{"compound": "InPd2Sr", "space_group": "R-3m", "method": "HSE06", "cell volume per atom [A^3/atom]": 24.2}
{"compound": "Bi2Pb3S6", "space_group": "R-3m", "method": "HSE06", "theoretical electronic band gap [eV]": 1.15}
{"compound": "AlCuPt2", "space_group": "Pmmm", "method": "LAK", "theoretical electronic band gap [eV]": 0.00}
{"compound": "MgBeGe2As4", "space_group": "I-4", "system": "on the lattice of MgBeSi2As4", "method": "HSE06", "theoretical electronic band gap [eV]": 1.36}
{"compound": "rock-salt GaN", "space_group": "Fm-3m", "experimental value": "GaN (P63mc): volume = 11.52 Å³/atom (diffraction)", "method": "HSE06", "cell volume per atom [A^3/atom]": 9.3}
{"compound": "Mn2LiIO6", "space_group": "R3", "method": "PBEsol+SOC", "magnetic moment [μ_B/atom]": 0.20}
{"compound": "Ir2Zr2La", "space_group": "I4/mmm", "system": "at 3 GPa", "method": "HSE06", "cell volume per atom [A^3/atom]": 22.2}
{"compound": "β-AuSe", "space_group": "C2/m", "method": "r²SCAN+D3(BJ)", "remark": "without LO-TO splitting", "ω_max(Γ) [cm^-1]": 228}
{"compound": "TiZrSnC", "space_group": "P63mc", "method": "r2SCAN", "formation energy [eV/atom]": -0.84}
{"compound": "ordered GaAs0.6Sb0.4", "space_group": "I-4m2", "experimental value": "GaAs0.6Sb0.4 (alloy, F-43m): band gap = 0.95 eV (298 K, E0 transition; flash-evaporated films and bulk samples, optical measurement)", "method": "revPBE0", "theoretical minimum vertical band gap [eV]": 1.445}
{"compound": "TlAgTe", "space_group": "P-6m2", "experimental value": "TlAgTe (Pnma): volume = 27.63 Å³/atom (diffraction)", "method": "PBEsol", "cell volume per atom [A^3/atom]": 28.9}
{"compound": "V3Ba2O9", "space_group": "P21", "system": "+2.25% uniaxial strain along [001]", "method": "r2SCAN", "min. optical phonon freq. at Γ (imag. as negative) [cm^-1]": 48.37}
{"compound": "Pd7InAu4", "space_group": "P-43m", "method": "PBEsol", "cell volume per atom [A^3/atom]": 18.9}
{"compound": "MoTa5", "space_group": "P4/mmm", "method": "r2SCAN", "mass per unit volume [g/cc]": 15.76, "mean NN distance [Å]": 2.813, "a-axis length [Å]": 3.265, "cell length c [Å]": 9.892, "average distance from the Ta site to its first coordination shell [Å]": 2.943}
{"compound": "GaHf2N", "space_group": "R3m", "method": "r2SCAN", "bulk resistivity at room temperature [μΩ cm]": 23.6}
{"compound": "ordered Ge0.75Sn0.25", "space_group": "R3m", "method": "PET-OMAD-S (machine-learned potential)", "shear modulus (VRH average) [GPa]": 28.29, "VRH-averaged elastic modulus E [GPa]": 72.34, "elastic tensor component C11 [GPa]": 95.17, "elastic tensor component C12 [GPa]": 34.54, "elastic tensor component C13 [GPa]": 31.56, "elastic tensor component C33 [GPa]": 104.2}
{"compound": "rock-salt ZrN", "space_group": "Fm-3m", "experimental value": "a = 4.61 Å (rock salt), density = 7.349 g/cm³ (NaCl type, X-ray density)", "method": "r2SCAN", "a-axis length [Å]": 4.586, "mass per unit volume [g/cc]": 7.247, "mean NN distance [Å]": 2.293, "smallest first-neighbour distance of zirconium [Å]": 2.293, "first-shell Zr bond distance (max.) [Å]": 2.293}
{"compound": "SnGeSSe", "space_group": "R3m", "system": "+4.5% biaxial strain in the (0001) plane", "method": "PET-OMAD-S (machine-learned potential)", "strain energy per atom [meV/atom]": 18.10, "mean in-plane stress σ∥ (positive = tensile) [GPa]": 2.733}
{"compound": "AuCs2I", "space_group": "Cmcm", "method": "r2SCAN", "cell volume per atom [A^3/atom]": 49.8}
{"compound": "AlCu2Sc3", "space_group": "P4/mmm", "method": "r2SCAN", "a-axis length [Å]": 3.262, "cell length c [Å]": 10.03, "mass per unit volume [g/cc]": 4.499, "mean NN distance [Å]": 2.810, "avg. distance from Al to its 14 NNs [Å]": 3.088}
{"compound": "GaBAsSb", "space_group": "P3m1", "method": "PBEsol", "formation energy [eV/atom]": 0.23}
{"compound": "Al2BeSiP4", "space_group": "I-42m", "method": "r2SCAN", "conduction-band effective mass [mₑ]": 0.34}
{"compound": "ordered CdSiP1.5As0.5", "space_group": "C2", "method": "HSE06", "conduction-band effective mass [mₑ]": 0.33}
{"compound": "β1-AlCu3", "method": "EAM (force field)", "cell volume per atom [A^3/atom]": 11.3}
{"compound": "IrPt2", "space_group": "Immm", "method": "HSE06", "cell volume per atom [A^3/atom]": 14.7}
{"compound": "YMoGe", "space_group": "P4/nmm", "method": "PET-OMat-S (machine-learned potential)", "remark": "without LO-TO splitting", "ω_max(Γ) [cm^-1]": 238}
{"compound": "LiYSSe", "space_group": "R3m", "method": "PBEsol", "elastic tensor component C13 [GPa]": 24.45, "elastic tensor component C33 [GPa]": 71.95, "elastic tensor component C44 [GPa]": 22.46, "polycrystalline Poisson's ratio ν (Hill average)": 0.248, "aggregate compressional wave velocity VP [km/s]": 4.626, "speed of sound (shear waves, polycrystal) [km/s]": 2.678}
{"compound": "ordered CdS0.75Se0.125Te0.125", "space_group": "R3m", "system": "+2% uniaxial strain along [0001], other dimensions held", "method": "HSE06", "theoretical electronic band gap [eV]": 0.45}
{"compound": "ordered SnS1.75Se0.25", "space_group": "R3m", "method": "MGGAC", "remark": "doubtful", "hole effective mass (harmonic mean over directions) [mₑ]": 0.997}
{"compound": "ordered Rb0.5Na0.5ZnP", "space_group": "P-3m1", "method": "PET-OMat-S (machine-learned potential)", "remark": "without LO-TO splitting", "ω_max(Γ) [cm^-1]": 311}
{"compound": "2H-GaP", "system": "+3.6% biaxial strain in the (10-10) plane", "experimental value": "GaP (P63mc): band gap = 2.19 eV (nanostructure, film, 10 K, photoluminescence excitation)", "method": "SCAN0", "theoretical minimum vertical band gap [eV]": 2.822}
{"compound": "ZrBe", "space_group": "Cmcm", "method": "r2SCAN", "mean density of states in a window of roughly ±0.2 eV centred on EF [states/eV per atom]": 1.262, "mean magnitude of the group velocity on the Fermi surface [10⁵ m/s]": 2.761, "free-carrier plasma energy averaged over all directions [eV]": 4.615, "product of resistivity and electron mean free path, averaged over directions [10⁻¹⁶ Ω m²]": 7.536}